| Compound | Space group | experimental value | Functional | V/N [Å3/atom] |
|---|---|---|---|---|
| CaMnSiS4 | Cmcm | - | DFT (r2SCAN) | 22.7 |
| Ta$_{2}$CaN$_{4}$ | C2/m, #12 | - | DFT (r2SCAN) | 13.5 |
| AlLa$_{4}$S$_{3}$ | Pm$\bar{3}$m, #221 | - | DFT (PBEsol) | 26.0 |
| Tl2In | P63/mmc | - | optB86b-vdW | 28.8 |
| potassium aluminate | Pna2$_{1}$, #33 | KAlO2 (Pbca): volume 14.35 Å³/atom (300 K, diffraction) | r2SCAN+rVV10 | 14.3 |
| As$_{2}$Se | C2/m, #12 | - | rev-vdW-DF2 | 23.6 |
| Ti2Ta2N5 | C2/m | - | DFT (r2SCAN) | 10.7 |
| Ta$_{3}$Te$_{4}$ | P6$_{3}$/m, #176 | - | rev-vdW-DF2 | 25.7 |
| B6TeO12 | R-3 | - | DFT (r2SCAN) | 14.1 |
| SrLiAsO$_{4}$ | P6$_{3}$, #173 | - | DFT (r2SCAN) | 13.6 |
| hafnium carbodiimide | C2/c, #15 | - | r2SCAN+rVV10 | 15.2 |
| RhCoSrO$_{4}$ | Pnma, #62 | - | DFT (r2SCAN) | 10.8 |
| InNb$_{6}$Mg | Pm$\bar{3}$, #200 | - | DFT (r2SCAN) | 18.5 |
| TaF3 | Immm | - | r2SCAN+rVV10 | 12.3 |
| ZnSe | Fm-3m | ZnSe (F-43m): volume 22.55 Å³/atom (diffraction) | DFT (r2SCAN) | 18.8 |
| IrScSb | F$\bar{4}$3m, #216 | - | DFT (r2SCAN) | 20.9 |
| BiRbSb | C2/m, #12 | - | DFT (r2SCAN) | 43.2 |
| WTi$_{2}$Fe$_{5}$O$_{12}$ | P1, #1 | - | r2SCAN+U | 10.7 |
| GaN | Fm-3c | GaN (P63mc): volume 11.52 Å³/atom (diffraction) | DFT (r2SCAN) | 16.9 |
| orthorhombic perovskite bismuth indate | Pna2$_{1}$, #33 | volume 13.99 Å³/atom (diffraction) | hybrid DFT (HSE06) | 14.2 |
| YbSe2 | Pa-3 | - | DFT (r2SCAN) | 27.2 |
| C11b rhenium disilicide | - | volume 12.58 Å³/atom (diffraction) | DFT (PBEsol) | 13.0 |
| ZnAg$_{2}$GeTe$_{4}$ | I$\bar{4}$2m, #121 | - | r2SCAN+rVV10 | 30.1 |
| BaMgTe$_{2}$O$_{6}$ | R$\bar{3}$, #148 | - | DFT (r2SCAN) | 16.6 |
| Sc$_{3}$Cu$_{2}$AgSe$_{6}$ | P2/m, #10 | - | DFT (r2SCAN) | 21.3 |
| ordered Cd$_{0.5}$Zn$_{0.5}$Se | I$\bar{4}$2d, #122 | - | r2SCAN+rVV10 | 25.2 |
| Sb$_{2}$Se$_{2}$S | R$\bar{3}$m, #166 | - | r2SCAN+rVV10 | 26.2 |
| sodium tantalate | R3c, #161 | NaTaO3 (Pnma): volume 11.74 Å³/atom (diffraction) | DFT (r2SCAN) | 11.8 |
| NbTi$_{2}$MgN$_{4}$ | Cmmm, #65 | - | DFT (r2SCAN) | 9.9 |
| Cd4Se3S | Pmn21 | - | HSEsol | 27.1 |
| Hf$_{3}$Te$_{2}$ | I4/mmm, #139 | - | rev-vdW-DF2 | 24.5 |
| GdAuTi2O6 | Pmc21 | - | DFT (r2SCAN) | 11.5 |